Compound & Symmetry & System & measured & Theory & Remark & Volume [Å³ per atom] \\
\hline
Pt$_3$Fe$_3$NbTi & Pmm2 & 1 + 1 superlattice & - & PBEsol & - & 13.6 \\
cubic vanadium(IV) carbide & - & - & volume = 9.14 Å³/atom (diffraction) & rMS-RPBEl & - & 9.0 \\
VHfSe$_4$ & P-3m1 & - & - & rVV10 & - & 23.4 \\
GaAlS$_2$Te & Pmm2 & 2 + 2 superlattice & - & PBEsol & - & 25.0 \\
BaNiPdGa & P21/m & 2 + 2 superlattice & - & SevenNet-0 (machine-learned potential) & - & 23.1 \\
SnCa$_6$GeO$_2$ & P4/mmm & 1 + 1 superlattice & - & HSE06 & - & 21.8 \\
SnSiC & I-4m2 & - & - & PBEsol & doubtful: it relaxed to a cell whose proportions differ from the given one's by over 8% & 16.6 \\
Zr8MnNi & C2/m & 2 + 2 superlattice & - & BEEF-vdW & - & 20.6 \\
germanium disulphide & P2$_1$/c & - & GeS2 (I-42d): volume = 22.88 Å³/atom (diffraction) & rev-vdW-DF2 & - & 24.2 \\
chalcopyrite CuGaS2 & I-42d & - & volume = 18.72 Å³/atom (diffraction) & BEEF-vdW & - & 19.5 \\
Pd$_2$B & Pnnm & - & volume = 12.47 Å³/atom (diffraction) & PBEsol & - & 12.4 \\
SnNiN$_2$ & I-42d & - & - & PBEsol & - & 12.6 \\